Simulation summary

α-Cl<sub>3</sub>Ti by PBE+D3(BJ) → cell volume per atom 22.2 A^3/atom; vs experiment: volume = 24.04 Å³/atom (diffraction)
NiPtSi<sub>2</sub> (space group Pmn2<sub>1</sub>), nickel-site cobalt (Co<sub>Ni</sub>), site fraction 1/8 by DFT (LDA) → substitutional energy -0.31 eV